Simulation summary

In experiments on TmZn2 (Imma), the volume is 19.50 Å³/atom (diffraction).
Task: estimate the PBEsol, at 300 K with vibrations result for TmZn2 (Imma).
Answer: V(300 K) from PBEsol including phonons 18.65 Å3/atom

Task: estimate the PBEsol, at 300 K with vibrations result for Al3Ge5Si2As2 (P-4m2).
Answer: V(300 K) from PBEsol including phonons 22.57 Å3/atom

Q: What does PBEsol, at 300 K with vibrations give for PrRe2B2 (Fddd)?
A: The V(300 K) from PBEsol including phonons is 15.40 Å3/atom.

Experiment gives YbPd (Pm-3m) a volume of 20.48 Å³/atom (diffraction).
Q: What does PBEsol, at 300 K with vibrations give for YbPd (Pm-3m)?
A: The V(300 K) from PBEsol including phonons is 20.43 Å3/atom.

Q: What does PBEsol, at 300 K with vibrations give for Mg3Ir4Ge (Im-3m)?
A: The V(300 K) from PBEsol including phonons is 14.32 Å3/atom.

Task: estimate the PBEsol, at 300 K with vibrations result for YScAu (Pnma).
Answer: V(300 K) from PBEsol including phonons 23.24 Å3/atom

Q: What does PBEsol, at 300 K with vibrations give for ZnGa3As4 (P-43m)?
A: The V(300 K) from PBEsol including phonons is 22.58 Å3/atom.

Task: estimate the PBEsol, at 300 K with vibrations result for PaHfTc2 (Fm-3m).
Answer: V(300 K) from PBEsol including phonons 18.30 Å3/atom

Task: estimate the PBEsol, at 300 K with vibrations result for Ca2RuH6 (Fm-3m).
Answer: V(300 K) from PBEsol including phonons 10.42 Å3/atom

Q: What does PBEsol, at 300 K with vibrations give for NbBeSi (P6_3/mmc)?
A: The V(300 K) from PBEsol including phonons is 12.85 Å3/atom.

Task: estimate the PBEsol, at 300 K with vibrations result for Zr2SnC MAX phase.
Answer: V(300 K) from PBEsol including phonons 17.74 Å3/atom

Experiment gives Ti2ReB2 (P4/mbm) a volume of 11.09 Å³/atom (diffraction).
Task: estimate the PBEsol, at 300 K with vibrations result for Ti2ReB2 (P4/mbm).
Answer: V(300 K) from PBEsol including phonons 11.02 Å3/atom

Task: estimate the PBEsol, at 300 K with vibrations result for HfZr (P-6m2).
Answer: V(300 K) from PBEsol including phonons 22.17 Å3/atom

When K2Sn2O3 (R-3m) is measured, the volume is 21.28 Å³/atom (diffraction).
Q: What does PBEsol, at 300 K with vibrations give for K2Sn2O3 (I2_13)?
A: The V(300 K) from PBEsol including phonons is 21.23 Å3/atom.

Q: What does PBEsol, at 300 K with vibrations give for KSmO2 (R-3m)?
A: The V(300 K) from PBEsol including phonons is 17.03 Å3/atom.

Task: estimate the PBEsol, at 300 K with vibrations result for HoPd5Ge3 (Amm2).
Answer: V(300 K) from PBEsol including phonons 16.24 Å3/atom

Task: estimate the PBEsol, at 300 K with vibrations result for LuNiCu4 (F-43m).
Answer: V(300 K) from PBEsol including phonons 13.44 Å3/atom

Task: estimate the PBEsol, at 300 K with vibrations result for GdCo2RhB2 (Cmmm).
Answer: V(300 K) from PBEsol including phonons 11.47 Å3/atom

Q: What does PBEsol, at 300 K with vibrations give for CaZrN2 (R-3m)?
A: The V(300 K) from PBEsol including phonons is 13.14 Å3/atom.

Experiment gives ThSi (Pnma) a volume of 24.08 Å³/atom (diffraction).
Task: estimate the PBEsol, at 300 K with vibrations result for FeB-type ThSi.
Answer: V(300 K) from PBEsol including phonons 23.73 Å3/atom

Task: estimate the PBEsol, at 300 K with vibrations result for NbBe2B2 (I4/mmm).
Answer: V(300 K) from PBEsol including phonons 8.66 Å3/atom

Q: What does PBEsol, at 300 K with vibrations give for DyScCuAg3 (P4mm)?
A: The V(300 K) from PBEsol including phonons is 18.56 Å3/atom.

Measurements on BaSn(PO4)2 (C2/m) find a volume of 14.13 Å³/atom (293 K, diffraction).
Task: estimate the PBEsol, at 300 K with vibrations result for BaSn(PO4)2 (R-3).
Answer: V(300 K) from PBEsol including phonons 13.25 Å3/atom

Task: estimate the PBEsol, at 300 K with vibrations result for ScCoC2 (Amm2).
Answer: V(300 K) from PBEsol including phonons 10.31 Å3/atom